stannite Cu2ZnGeS4, uniaxially strained by +2% along [001] / GGA-PBEsol / cell volume per atom: 18.4 Å³/atom
hexagonal ZrCo2Sb [P63/mmc] / HSE / cell volume per atom: 15.2 Å³/atom
monoclinic MnSbS2Br [C2/m], -3% biaxial strain parallel to (001) / LDA / cell volume per atom: 20.7 Å³/atom; vs experiment: unstrained MnSbS2Br (C2/m): volume = 23.38 Å³/atom (diffraction)
rhombohedral NaBiCl6 [R-3m] / GGA-PBEsol / cell volume per atom: 32.4 Å³/atom
tetragonal VS [I41md] / GGA-PBEsol / cell volume per atom: 12.9 Å³/atom; vs experiment: VS (P63/mmc): volume = 14.21 Å³/atom (diffraction)
cubic VMo3 [Fm-3m], at 7.5 gigapascals / SG4 / cell volume per atom: 14.4 Å³/atom
tetragonal YZnSn2 [P4/nmm], uniaxially strained by +1.2% along [100] / PET-MAD-S 1.6 (machine-learned potential) / cell volume per atom: 23.4 Å³/atom
Mo4Ir2PtAg [Pmm2], +0.75% biaxial strain in the (001) plane / SevenNet-0 (machine-learned potential) / cell volume per atom: 15.6 Å³/atom
PtNi3Si2 [P-6m2] / WC / cell volume per atom: 11.9 Å³/atom
Ir8Ag [I4/mmm] / SevenNet-l3i5 (machine-learned potential) / cell volume per atom: 14.7 Å³/atom
monoclinic C2H12Ga2N2 [P21/c], at 0.5 gigapascals / r2SCAN+D3(BJ) / cell volume per atom: 9.0 Å³/atom
monoclinic CCl3F3Ge [C2/m] / r2SCAN+rVV10+SOC / cell volume per atom: 21.0 Å³/atom
trigonal HfW2S8 [P-3m1] / rev-vdW-DF2 / cell volume per atom: 25.1 Å³/atom
orthorhombic NaAs3O4I2 [Amm2] / r2SCAN+D3(BJ) / cell volume per atom: 17.3 Å³/atom
rhombohedral BaSnO3 [R-3], at 20 gigapascals / mBEEF / cell volume per atom: 13.9 Å³/atom; vs experiment: BaSnO3 (Pm-3m) at ambient pressure: volume = 13.87 Å³/atom (diffraction)
tetragonal Mn2RuAuSb2 [P-4m2], uniaxially strained by +3% along [110] / PET-OMat-S (machine-learned potential) / cell volume per atom: 20.4 Å³/atom